Crystal & Symmetry & System & Theory & Remark & Computed band-gap energy [eV] & measured \\
\hline
LiBaB9O15 & R-3c & - & r²SCAN & - & 6.23 & - \\
chalcopyrite ZnSnAs2 & - & - & PBE0 & - & 1.24 & band gap 0.67 eV \\
BaSrTi2O6 & Fm-3m & on the r2SCAN structure & mBJ & - & 2.60 & Ba0.5Sr0.5TiO3 (alloy, Pm-3m): optical gap 3.2 eV (film, spin-coated at 8000 rpm on Si(100), annealed 850 C, reflectance Tauc plot) \\
rock-salt PbTe & Fm-3m & on the r2SCAN+rVV10 structure & r2SCAN0 & - & 1.90 & band gap 0.3 eV (298 K) \\
KCu4AsS4 & P21 & on the r2SCAN structure & an optimally tuned hybrid with spin-orbit coupling & - & 2.47 & - \\
K2Hg3Sn2S8 & Aea2 & - & HSE06 & - & 2.42 & band gap 2.39 eV (α, orthorhombic) \\
rock-salt RbBr & - & - & PBE0 & - & 6.11 & band gap 7.4 eV (rocksalt) \\
NdTe2 & P4/nmm & - & HSE06, corrected for spin-orbit coupling & 4f levels left out & 0.00 & band gap 0.48 eV \\
ScSI & Pmmn & on the r2SCAN+rVV10 structure & G₀W₀@r2SCAN, plus r2SCAN's shift by spin-orbit coupling & - & 3.22 & - \\
CrS & C2/c & - & SCAN & - & 0.47 & - \\
zero-dimensional perovskite Cs4PbBr6 & - & on the r2SCAN+rVV10 structure & PBE0 & - & 5.42 & optical gap 3.6 eV (powder, 295 K, diffuse reflectance) \\
Rb2CuVS4 & Fddd & - & HSE06 & - & 2.36 & - \\
wurtzite AgI & - & - & HSE06+D3 & - & 2.52 & band gap 2.8 eV (wurtzite, 300 K) \\
α-CuSCN & - & on the r2SCAN structure & PBE0 & - & 4.39 & CuSCN (β, R3m): optical gap 3.6 eV (p-type, absorption edge at 345 nm, diffuse reflectance) \\
orthorhombic BeSiN2 & - & - & vdW-DF-cx & - & 5.06 & - \\
zinc-blende BP & - & - & B3LYP & - & 2.67 & band gap 2.0 eV (zinc blende) \\
NaH & Fm-3m & - & revTPSS & - & 4.35 & - \\
KBO2 & R-3c & - & r2SCAN+D4 & - & 4.87 & - \\
α-NaSbS2 & - & on the r2SCAN structure & QSGW & - & 2.31 & optical gap 1.73 eV (at room temperature, by diffuse reflectance, on a powder) \\
In4Te3 & Pnnm & on the r2SCAN+rVV10 structure & r2SCAN0 & - & 1.18 & band gap 0.46 eV \\
CsGdHgSe3 & Cmcm & on the r2SCAN+rVV10 structure & HSE06 & - & 2.35 & band gap 2.53 eV (orthorhombic, single crystal, (001) face) \\
orthorhombic LiGaS2 & - & - & LDA & - & 3.08 & band gap 4.15 eV \\
Bi3(TeO6)(BO3) & P63 & - & PBE+D3 & - & 2.67 & - \\
monoclinic LaVO4 & - & on the r2SCAN structure & LC-ωPBE & - & 10.71 & optical gap 3.4 eV (roughly, from a Tauc plot that assumes an indirect gap, at room temperature, by diffuse reflectance, on a polycrystal) \\
ZnB12O14(OH)10 & P21/c & on the r2SCAN+rVV10 structure & PBE0 & - & 8.70 & - \\
2H-ZnS & - & on the r2SCAN structure & HSE06 & - & 3.43 & band gap 3.91 eV (2H, 2 K, gap at Gamma) \\
tetragonal AgInS2 & - & on the r2SCAN structure & LAK & - & 1.18 & band gap 1.87 eV (chalcopyrite, 300 K) \\
LiInS2 & Pna21 & on the r2SCAN structure & LAK & - & 3.09 & band gap 3.59 eV (298 K) \\
chalcopyrite AgGaSe2 & I-42d & - & HSE06 & - & 1.39 & band gap 1.83 eV \\
Na2Ga2GeS6 & Fdd2 & on the r2SCAN structure & PBE0 & - & 4.56 & band gap 3.1 eV (orthorhombic) \\
KInS2 & C2/c & on the r2SCAN+rVV10 structure & PBE0 & - & 3.93 & - \\
SrB6 & Pm-3m & on the r2SCAN structure & HISS & - & 0.60 & band gap 1.0 eV (cubic hexaboride (CaB6 type), 20 K, ARPES) \\